| Formula | Space group | System | Theory | Remark | Result | observed |
|---|---|---|---|---|---|---|
| C8H20Cu2I2N4S4 | P-1, triclinic | +1.5% biaxial strain in the (010) plane | HSE06+D3 | - | lattice constant a 7.540 Å; lattice constant b 7.982 Å; lattice constant c 9.516 Å; density 2.239 g/cm³; mean distance to the nearest neighbour 1.286 Å; shortest distance from N to its first shell of neighbours 1.008 Å | C8H20Cu2I2N4S4 (P-1): a = 7.429, b = 8.076, c = 9.614 Å (single crystal, 296 K, single-crystal X-ray diffraction, on the paper's own axes) |
| V4W4Sn | Imm2 | at 4 GPa | r2SCAN meta-GGA | - | lattice constant a 3.128 Å; lattice constant b 9.270 Å; lattice constant c 9.345 Å; density 12.97 g/cm³; mean distance to the nearest neighbour 2.601 Å; shortest distance from Sn to its first shell of neighbours 2.739 Å | - |
| ordered HgGeP0.5As1.5 | C2, monoclinic | - | r2SCAN meta-GGA | - | lattice constant a 8.374 Å; lattice constant b 11.25 Å; lattice constant c 8.373 Å; density 6.753 g/cm³; mean distance to the nearest neighbour 2.453 Å; β of the conventional cell 90.30 ° | - |
| GdHgGa | P63/mmc | -1% uniaxial strain along [1-100] | DFT (PBEsol) | - | lattice constant a 4.579 Å; lattice constant c 7.173 Å; density 10.84 g/cm³; mean distance to the nearest neighbour 2.822 Å; shortest distance from Ga to its first shell of neighbours 2.641 Å; longest distance from Ga to its first shell of neighbours 2.657 Å | - |
| NiPtAgCuAl4 | Pmm2, orthorhombic | - | r2SCAN meta-GGA | - | lattice constant a 3.837 Å; lattice constant b 3.859 Å; lattice constant c 7.628 Å; density 7.838 g/cm³; mean distance to the nearest neighbour 2.550 Å | - |
| Sc3PtAu2 | P4/mmm, tetragonal | - | r2SCAN meta-GGA | - | lattice constant a 3.356 Å; lattice constant c 10.02 Å; density 10.66 g/cm³; mean distance to the nearest neighbour 2.889 Å | - |
| PdS2Br6 | P-1, triclinic | - | r2SCAN+rVV10 | doubtful: two programs disagree under rev-vdW-DF2 | lattice constant a 4.307 Å | - |
| Al6NP4As | P3m1 | at 6 GPa | HSE06 hybrid DFT | - | lattice constant a 3.696 Å; lattice constant c 18.26 Å; density 2.880 g/cm³; mean distance to the nearest neighbour 2.217 Å; shortest distance from Al to its first shell of neighbours 1.862 Å; longest distance from Al to its first shell of neighbours 2.377 Å | - |
| PbNbF6 | Fm-3m, cubic | - | r2SCAN meta-GGA | - | lattice constant a 8.868 Å; density 3.944 g/cm³; mean distance to the nearest neighbour 2.039 Å | - |
| Mn3N2 | I4/mmm | -1.5% uniaxial strain along [001] | DFT (PBEsol) | not the ground state | lattice constant a 2.808 Å; lattice constant c 11.69 Å; density 6.949 g/cm³; mean distance to the nearest neighbour 1.875 Å; shortest distance from Mn to its first shell of neighbours 1.841 Å; longest distance from Mn to its first shell of neighbours 2.000 Å | unstrained Mn3N2 (tetragonal, I4/mmm): a = 2.974, c = 12.126 Å |
| SnS2 | R-3m | - | r2SCAN+D3(BJ) | - | lattice constant a 3.659 Å; lattice constant c 53.49 Å; density 4.407 g/cm³; mean distance to the nearest neighbour 2.569 Å; shortest distance from Sn to its first shell of neighbours 2.568 Å; longest distance from Sn to its first shell of neighbours 2.569 Å | a = 3.64, c = 53 Å (rhombohedral R-3m); SnS2 (berndtite, P-3m1): density 4.5 g/cm³ (synthetic) |
| RbGaHf2O6 | P4/mmm, tetragonal | at 2.5 GPa | r2SCAN meta-GGA | - | lattice constant a 5.939 Å; lattice constant c 4.025 Å; density 7.114 g/cm³; mean distance to the nearest neighbour 2.056 Å; shortest distance from Ga to its first shell of neighbours 1.907 Å; longest distance from Ga to its first shell of neighbours 1.907 Å | - |
| Zr4Pd4In2BiSb | I-4 | +1.5% biaxial strain in the (001) plane | HSE06 hybrid DFT | - | lattice constant a 6.455 Å; lattice constant c 12.60 Å; density 8.546 g/cm³; mean distance to the nearest neighbour 2.748 Å; shortest distance from Bi to its first shell of neighbours 2.794 Å; longest distance from Bi to its first shell of neighbours 2.794 Å | - |
| ordered In0.5Ga0.5P0.75As0.25 | Pm, monoclinic | -0.75% biaxial strain in the (001) plane | r2SCAN meta-GGA | - | lattice constant a 6.953 Å; lattice constant b 4.017 Å; lattice constant c 7.068 Å; density 4.779 g/cm³; mean distance to the nearest neighbour 2.428 Å; shortest distance from P to its first shell of neighbours 2.369 Å | - |
| Y2ScAlO6 | R-3, rhombohedral | -0.8% uniaxial strain along [0001] | DFT (PBEsol) | - | lattice constant a 5.472 Å; lattice constant c 12.94 Å; density 5.134 g/cm³; mean distance to the nearest neighbour 1.981 Å; shortest distance from Sc to its first shell of neighbours 2.071 Å; longest distance from Sc to its first shell of neighbours 2.071 Å | - |
| Hf2CoSi2 | C2/m | +3% biaxial strain in the (001) plane | r2SCAN meta-GGA | - | lattice constant a 10.04 Å; lattice constant b 3.959 Å; lattice constant c 9.250 Å; density 9.823 g/cm³; mean distance to the nearest neighbour 2.455 Å; shortest distance from Hf to its first shell of neighbours 2.671 Å | - |